Calculated properties

According to r2SCAN+rVV10, BeHoCsS3 in Cmcm, orthorhombic has a volume per atom of 25.4 Å³/atom.
According to r2SCAN+rVV10, CuMnIn4Se8 in R3m has a volume per atom of 24.4 Å³/atom.
At the r2SCAN+rVV10 level, C5H3BrOS in P21/c shows a volume per atom of 13.2 Å³/atom. In the lab, it shows a volume of 13.64 Å³/atom (100 K, diffraction).
According to r2SCAN+rVV10, Sn2ZnK2Se6 in P4/ncc, tetragonal has a volume per atom of 29.5 Å³/atom. Measurements on Sn2ZnK2Se6 (P4/ncc) find a volume of 29.55 Å³/atom (293 K, diffraction).
According to r²SCAN, ReBa2NaN4 in P21/m, monoclinic has a volume per atom of 18.3 Å³/atom.
According to r²SCAN, Fe15Mn2Sc2 in R-3m, rhombohedral has a volume per atom of 13.4 Å³/atom.
At the r2SCAN+rVV10 level, C6H16Cl2N2O3 in P21, monoclinic shows a volume per atom of 8.5 Å³/atom. As measured, it has a volume of 8.79 Å³/atom (293 K, diffraction).
According to r²SCAN, AuSc2N in Cmcm, orthorhombic has a volume per atom of 15.5 Å³/atom.